Computed values

According to GFN1-xTB (tight binding), Si5C3Ge2 in R3m (+1.12% shear strain between [0001] and [1-100]) has a density of states within about 0.2 eV of the Fermi level of 0.189 states/eV per atom.
At the DFT-PBEsol level, La2O3 in P-4m2 shows a bulk modulus of 98 GPa. In experiments on La2O3 (A-type hexagonal, P-3m1), the bulk modulus is 113 GPa.
According to PBE0@PBE, monoclinic AuTeI in P2_1/c, monoclinic (-3% (010) biaxial strain) has a calculated band gap of 1.58 eV. As measured, unstrained AuTeI (P21/c) has an optical gap of 0.9 eV (approximate value, spectral reflectance).
At the DFT (LDA) level, Ge9Si in I-4m2 shows an elastic Debye temperature of 377.5 K.
According to PET-OMat-S (machine-learned potential), monoclinic Mo3GeSi5 in Cm, monoclinic has a lowest optical phonon at the zone centre (negative if imaginary) of 148.5 cm⁻¹.
According to DFT-PBE, TaNbC2 in Fd-3m has a volume of 11.2 Å³ per atom.
According to SevenNet-0+D3(BJ) (machine-learned potential), monoclinic Ga8Te3Se3S2 in Cm, monoclinic has a formation energy of -0.50 eV per atom.
According to r2SCAN+D3(BJ), trigonal Sn3S2Se4 in P3m1, trigonal (uniaxial strain ∥ [1-100]: +1.5%) has a volume of 25.3 Å³ per atom.
At the DFT-PBE level, trigonal V3MnFeGe3 in P-31m, trigonal shows a lattice constant a of 7.129 Å and a lattice constant c of 4.887 Å.
At the DFT-PBEsol level, SrPbTi2O6 in P4/mmm shows a mean electron effective mass of 0.60 electron masses.
According to PBE+U, monoclinic BaAgVF7 in C2, monoclinic has a net magnetic moment of 0.10 μB per atom.
According to PW91, tetragonal Nb3Ti2N5 in I4/mmm, tetragonal has a formation energy of -1.26 eV per atom.
At the DFT-r2SCAN level, trigonal Hf3SSe4Te in P3m1, trigonal shows a density of states within about 0.2 eV of the Fermi level of 0.119 states/eV per atom.
At the DFT-r2SCAN level, orthorhombic TiHf2Si6 in C222, orthorhombic (constrained to the TiTa2Si6 lattice) shows a density of states within about 0.2 eV of the Fermi level of 0.331 states/eV per atom.
According to DFT-HSE06, trigonal CdMg3O4 in P3m1, trigonal has a calculated band gap of 2.59 eV.
At the MEAM (force field) level, tetragonal MnFeNi2 in I-4m2, tetragonal shows an elastic constant C44 of 79.01 GPa, a Poisson's ratio (Hill average) of 0.338, a longitudinal speed of sound in a polycrystal of 5.516 km/s, a transverse speed of sound in a polycrystal of 2.731 km/s and an elastic Debye temperature of 403.3 K.
According to DFT-PBEsol, trigonal FePtNi in P3m1, trigonal (under biaxial strain of +2% in the (0001) plane, other dimensions fixed) has a net magnetic moment of 1.27 μB per atom.
At the GFN1-xTB (tight binding) level, SiGe in P63/mmc shows a density of states within about 0.2 eV of the Fermi level of 0.468 states/eV per atom, a mean Fermi velocity of 6.437 10⁵ m/s and an energy relative to the Pm structure of 381.3 meV/atom.
According to PET-OMAD-S (machine-learned potential), rhombohedral Sb5As3 in R3m, rhombohedral has a volume of 26.4 Å³ per atom.
At the DFT-r2SCAN level, rhombohedral NaBiO2 in R-3m, rhombohedral shows a calculated smallest direct gap of 1.921 eV.
At the DFT-PBE level, tetragonal CoPtNi2Al4 in I4/mmm, tetragonal (under biaxial strain of -1.5% in the (001) plane, other dimensions fixed) shows a net magnetic moment of 0.11 μB per atom.
According to DFT-r2SCAN, a sheet of MgAl2H8 (+1.5% biaxial strain in its plane) has a mean electron effective mass of 0.40 electron masses.
According to DFT-PBEsol, orthorhombic Ag2GeO3 in Pmmn, orthorhombic (remark: doubtful) has a density of states within about 0.4 eV of the Fermi level of 0.117 states/eV per atom.
According to DFT-PBEsol, CrMoB8 in C2/m has a lattice constant a of 7.424 Å, a lattice constant b of 2.889 Å, a lattice constant c of 7.400 Å, a density of 4.959 g/cm³, a mean distance to the nearest neighbour of 1.825 Å and a β of the conventional cell of 98.49 °.
At the WC level, hexagonal LaZn2 in P6/mmm, hexagonal ([1-100], [0001] shear strain component = +0.75%) shows a density of states within about 0.2 eV of the Fermi level of 0.825 states/eV per atom and a mean Fermi velocity of 4.032 10⁵ m/s.
According to GFN1-xTB (tight binding), tetragonal Si5C in I-4m2, tetragonal has a density of states within about 0.2 eV of the Fermi level of 0.064 states/eV per atom.
At the DFT-r2SCAN level, tetragonal CoPd3 in P4/mmm, tetragonal shows a net magnetic moment of 0.77 μB per atom. Measurements on CoPd3 (phase not stated) find a saturation moment per atom of 0.85 μB (extrapolated to 0 K and infinite field, magnetic induction).
According to DFT-PBEsol, orthorhombic FeCoTe2 in Imm2, orthorhombic (under biaxial strain of +2.4% in the (001) plane, other dimensions fixed) has a mean distance to the nearest neighbour of 2.551 Å, a shortest distance from Te to its first shell of neighbours of 2.573 Å and a longest distance from Te to its first shell of neighbours of 2.695 Å.
According to TPSS, an isolated sheet of PbI2 (+1% equibiaxial in-plane strain) (remark: without LO-TO splitting) has a highest zone-center phonon frequency of 115 cm⁻¹.
According to DFT-r2SCAN, tetragonal HfGeO4 in P-4m2, tetragonal has a volume of 10.5 Å³ per atom. Experiment gives HfGeO4 (I41/a) a volume of 10.34 Å³/atom (diffraction).
According to DFT-PBE, orthorhombic Tm2CrC2 in Pnma, orthorhombic has a volume of 15.3 Å³ per atom.
According to DFT-PBE, monoclinic HfTa2C3 in C2/m, monoclinic has a density of states within about 0.4 eV of the Fermi level of 0.282 states/eV per atom.